First-principles data

Sn3Ge4SeTe6 [Cm], -2% biaxial strain in the (001) plane by DFT (PBEsol) → volume per atom 27.3 A^3/atom
Pb₆Cd₂S₃Se₅ [No. 6] by DFT (PBEsol) → theoretical minimum direct band gap 0.409 eV
BiSbS₃ [No. 8] by PBE+D3(BJ) → volumetric mass density 5.856 g/cc, average nearest-neighbour interatomic distance 2.570 angstrom, cell length a 14.24 angstrom, b 3.848 angstrom, c 8.863 angstrom, lattice angle β of the conventional cell 94.15 degrees
α-gallium oxide, (0001)-plane biaxial strain: -1.5% by DFT (PBEsol) → effective mass of electrons 0.24 m_0 [observed: Ga2O3 (alpha (corundum, rhombohedral), R-3c): electron mass = 0.316 m_e (film, along c, infrared ellipsometry)]